Simulation summary

cubic GaPd$_7$ [Fm$\bar{3}$m, cubic] by GFN1-xTB (tight binding) (remark: without LO-TO splitting) → highest zone-center phonon frequency 212 cm-1
tetragonal Zn$_4$HgS$_5$ [I$\bar{4}$m2, tetragonal] by DFT (PBEsol) (remark: without LO-TO splitting) → highest zone-center phonon frequency 325 cm-1
GeCu2O4 [Fddd] by CHGNet 0.3.0 (machine-learned potential) (remark: without LO-TO splitting) → highest zone-center phonon frequency 684 cm-1
rhombohedral GaMg$_3$La$_4$ [R$\bar{3}$m, rhombohedral], 1 GPa by HSE06 hybrid DFT (remark: without LO-TO splitting) → highest zone-center phonon frequency 211 cm-1
2H-WSe$_2$ [P6$_3$/mmc, hexagonal], sheared by +4.5% between the [1$\bar{1}$00] and [11$\bar{2}$0] axes by GFN1-xTB (tight binding) (remark: without LO-TO splitting) → highest zone-center phonon frequency 311 cm-1; vs lab value: unstrained WSe2 (P63/mmc): highest zone-centre phonon 310 cm⁻¹ (resonant Raman scattering)
tetragonal ZrCdNa$_2$O$_4$ [I$\bar{4}$, tetragonal] by DFT (PBEsol) (remark: without LO-TO splitting) → highest zone-center phonon frequency 698 cm-1
orthorhombic Si$_4$C$_3$Ge [Pmm2, orthorhombic] by PET-MAD-S 1.6 (machine-learned potential) (remark: without LO-TO splitting) → highest zone-center phonon frequency 783 cm-1
orthorhombic GeSnS$_2$ [Amm2, orthorhombic] by rVV10 (remark: without LO-TO splitting) → highest zone-center phonon frequency 278 cm-1
trigonal Ta$_2$CN [P3m1, trigonal] by r2SCAN meta-GGA (remark: without LO-TO splitting) → highest zone-center phonon frequency 680 cm-1
orthorhombic Au$_2$Cs$_3$Br [Immm, orthorhombic], 1 GPa by vdW-DF3-opt2 (remark: without LO-TO splitting) → highest zone-center phonon frequency 98 cm-1
tetragonal Al$_3$As$_2$Sb [I$\bar{4}$m2, tetragonal], 4 GPa by DFT (PBEsol) (remark: without LO-TO splitting) → highest zone-center phonon frequency 385 cm-1
orthorhombic Ca$_4$SeTe$_3$ [Cmmm, orthorhombic], +3% strain along the [010] axis, no transverse cell relaxation by DFT (PBEsol) (remark: without LO-TO splitting) → highest zone-center phonon frequency 234 cm-1
monoclinic Ga$_2$Cs$_2$As$_2$O [C2/m, monoclinic], sheared by +6.75% between the [100] and [010] axes by PBE0 (remark: without LO-TO splitting) → highest zone-center phonon frequency 648 cm-1
trigonal Zn$_3$MgSe$_4$ [P3m1, trigonal] by DFT (PBEsol) (remark: without LO-TO splitting) → highest zone-center phonon frequency 316 cm-1
Ag2CuSbTe4 [I-42m], +1% uniaxial strain along [100] by DFT (PBEsol) (remark: without LO-TO splitting) → highest zone-center phonon frequency 178 cm-1
monoclinic Ba$_2$N$_2$Br [C2/c, monoclinic], -2.4% [100] uniaxial strain by r2SCAN meta-GGA (remark: without LO-TO splitting) → highest zone-center phonon frequency 1291 cm-1